Calculated properties

tungsten monophosphide (P$\bar{6}$m2, hexagonal) by DFT-PBE -> crystallographic density D$_{x}$ 12.16 g/cm^3, average nearest-neighbor distance 2.469 Å, unit-cell parameter a 3.246 Å, c-axis lattice parameter 3.214 Å, average distance from the W site to its 6 nearest neighbors 2.469 Å; vs measured: WP (MnP-type, Pnma): density 12.3 g/cm³
YAg$_{2}$ (P6/mmm, hexagonal) by DFT-PBEsol -> crystallographic density D$_{x}$ 8.042 g/cm^3, average nearest-neighbor distance 2.864 Å, unit-cell parameter a 4.693 Å, c-axis lattice parameter 3.298 Å, average distance from the Ag site to its 3 nearest neighbors 2.709 Å
ordered HfS$_{1.5}$Se$_{0.5}$ (P3m1, trigonal) by PBE+D3(BJ) -> crystallographic density D$_{x}$ 6.605 g/cm^3, average nearest-neighbor distance 2.563 Å, unit-cell parameter a 3.634 Å, average distance from the Hf site to its 6 nearest neighbors 2.574 Å
cubic perovskite potassium trifluoromagnesate (Pm$\bar{3}$m, cubic) by DFT-PBE -> crystallographic density D$_{x}$ 3.008 g/cm^3, average nearest-neighbor distance 2.193 Å, unit-cell parameter a 4.051 Å, average distance from the Mg site to its 6 nearest neighbors 2.025 Å; vs measured: density 3.15 g/cm³ (perovskite), a = 3.973 Å (perovskite)
CaYAl$_{8}$ (Cmmm, orthorhombic) by DFT-PBE -> crystallographic density D$_{x}$ 2.787 g/cm^3, average nearest-neighbor distance 2.719 Å, unit-cell parameter a 6.007 Å, lattice parameter b 11.44 Å, c-axis lattice parameter 5.979 Å, average distance from the Y site to its 16 nearest neighbors 3.405 Å
indium orthotantalate (P$\bar{4}$m2, tetragonal) by DFT-PBEsol -> crystallographic density D$_{x}$ 8.928 g/cm^3, average nearest-neighbor distance 2.026 Å, unit-cell parameter a 3.510 Å, c-axis lattice parameter 5.432 Å, average distance from the Ta site to its 4 nearest neighbors 1.959 Å
CaPt$_{5}$ (P6/mmm, hexagonal) by DFT-PBEsol -> crystallographic density D$_{x}$ 15.78 g/cm^3, average nearest-neighbor distance 2.730 Å, unit-cell parameter a 5.313 Å, c-axis lattice parameter 4.372 Å, average distance from the Ca site to its 18 nearest neighbors 3.316 Å; vs measured: a = 5.322, c = 4.368 Å
La$_{2}$TiBiO$_{6}$ (P4/mmm, tetragonal) by DFT-PBEsol -> crystallographic density D$_{x}$ 7.195 g/cm^3, average nearest-neighbor distance 2.159 Å, unit-cell parameter a 4.209 Å, c-axis lattice parameter 8.214 Å, average distance from the Bi site to its 6 nearest neighbors 2.155 Å